Computed values

## Rb2BaHgF6 in P21/c
r2SCAN results
volume: 20.5 Å³/atom

## monoclinic zirconium(IV) nitride in C2/m, No. 12
r2SCAN results
volume: 13.6 Å³/atom
measured: Zr3N4 (I-43d): volume 10.94 Å³/atom (diffraction)

## trigonal Sr7Cu4S4 in P-3m1, No. 164
PBE results
volume: 27.7 Å³/atom

## rhombohedral Ba2PI in R-3m, No. 166
r2SCAN+rVV10 results
volume: 39.9 Å³/atom